DFT results

| formula | space group | method | result | measured |
|---|---|---|---|---|
| LuYS3 | #44 | r2SCAN+rVV10 | mass per unit volume 4.80 g/cm³; E_hull (compound itself excluded from the hull) 25 meV atom⁻¹; crystal binding energy relative to isolated atoms 5.99 eV per atom | - |
| (H3O)H2OF | P21/m | r2SCAN+rVV10 | average volume per atom 7.5 Å³/atom | - |
| Ga3AsP2 | #119 | r2SCAN | net magnetization 0.00 μB per atom | - |
| PdAgBe4 | #216 | PBEsol | calculated Eg 0.00 eV | - |
| Cu3MgS8 | C2/m | r2SCAN | net magnetization 0.00 μB per atom | - |
| Rb3PdC2F | #123 | r2SCAN+rVV10 | calculated Kane energy at the minimum direct band gap 0.00 eV | - |
| SrTe2O6 | Ima2 | r2SCAN | net magnetization 0.00 μB per atom | - |
| delafossite AgRhO2 | - | GW (G0W0 from r2SCAN) | calculated Eg 1.45 eV | band gap 1.7 eV (powder, diffuse reflectance) |